Simulation summary

We ran HSE06@PBE on a sheet of Mo2SeS3 (+1.6% uniaxial strain along a shortest lattice vector) and found that its E_vac − E_VBM is 5.85 eV.

We ran BLYP on spinel cadmium indium sulfide and found that its electron effective mass m* is 0.11 m_e. Experiment gives it an electron mass of 0.19 m_e (single crystal, density-of-states mass from Seebeck and Hall measurements).

When ordered Cs₀.₅Na₀.₅Cl (R3̄m) ((0001) biaxial strain, ε = +3%) is calculated with PBE, the E_strained − E_unstrained is 3.623 meV per atom and the mean in-plane normal stress in the tension-positive convention is 0.673 GPa.

We ran PET-OMat-S (machine-learned potential) on ZrGa₈ (I4/mmm) and found that its formation enthalpy is -0.09 eV per atom.